| Crystal | Space group | System | lab value | Theory | Remark | Result |
|---|---|---|---|---|---|---|
| MgZn2O3 (010) surface | Imm2 | 4.9 Å film | - | RPBE+U | doubtful: it includes the strain energy of another functional's geometry | E_surf 0.8 J/m2 |
| ThBi2 | P4/nmm | (100) surface, 9.0 Å film | - | GGA-PBEsol | - | WF 4.6 eV |
| BiSbI6 | P312 | two-dimensional (2D) nanosheet, 2 layers | - | HSE06@PBE | - | calculated band gap 2.8 eV |
| TaMoS2Se2 | P-6m2 | neutral copper in an interstitial position, 24-atom cell | - | LDA | - | DOS within ~0.4 eV of EF 0.272 states/eV per atom |
| CoF2 | P4_2/mnm | under -1.6% of biaxial strain in the (001) plane | unstrained CoF2 (rutile, P42/mnm): ordered moment 2.57 μB (powder, for Co, neutron diffraction) | GGA-PBEsol | - | largest local magnetic moment (spin contribution) 2.517 Bohr magnetons |
| Mo2SSe3 | P3m1 | iodine substitutional on sulfur, 1 in 4 | - | PBE+D3(BJ) | - | calculated maximum gap around the Fermi energy 0.522 eV; calculated HOMO-LUMO energy gap ΔEHL 0.000 eV |
| AsPNb2O8 | Pc | - | - | SevenNet-0 (machine-learned potential) | - | shear modulus (VRH average) 15.02 GPa; VRH Young's modulus 41.24 GPa; highest Gamma-point phonon wavenumber of the calculated cell 899.3 1/cm; enthalpy of mixing ΔH_mix from the Pna21 end members AsNbO4 and PNbO4 3.312 meV per atom; Poisson's ratio (Voigt–Reuss–Hill average) 0.373; longitudinal acoustic velocity (polycrystalline average) 4.237 km/s |
| SnCuO2 | P4mm | - | - | PBE+D3(BJ) | - | unit-cell edge length a 3.864 Å; cell parameter along the c axis 4.014 Å; density 5.935 g/cm^3; average nearest-neighbor distance 2.037 Å; average interlayer spacing 4.014 Å |
| rutile MgF2 (110) surface | - | 9.8 Å film | - | PBE0 | - | ionisation energy 10.8 eV |
| MgZnSe2 | P3m1 | (11-20) surface, 8.3 Å film | - | r²SCAN | - | electron affinity (EA) 3.3 eV |
| chalcopyrite ZnSiP2 | - | - | smallest direct gap 2.96 eV (300 K, electroreflectance) | GLLB-SC | - | calculated lowest direct band-gap energy E_dir 2.318 eV |
| alpha-NaCoO2 (11-20) surface | - | 8.8 Å film | - | PET-OMAD-S (machine-learned potential) | - | E_surf 1.8 J/m2 |
| Mg2SSe | R3m | (11-20) surface, 18.2 Å film | - | LDA | - | calculated lowest direct band-gap energy E_dir 2.770 eV |
| GaB4P5 | Cm | neutral vacant phosphorus site (site 1 of 5), 30-atom cell, from the pure elements | - | GGA-PBEsol | - | formation energy 5.2 eV |
| Ti2SiGe (100) surface | Pmn2_1 | 3.7 Å film | - | BLYP | - | E_surf 1.2 J/m2 |
| fluorite-type CoSi2 | - | - | - | vdW-DF-cx | - | calculated band gap 0.0 eV |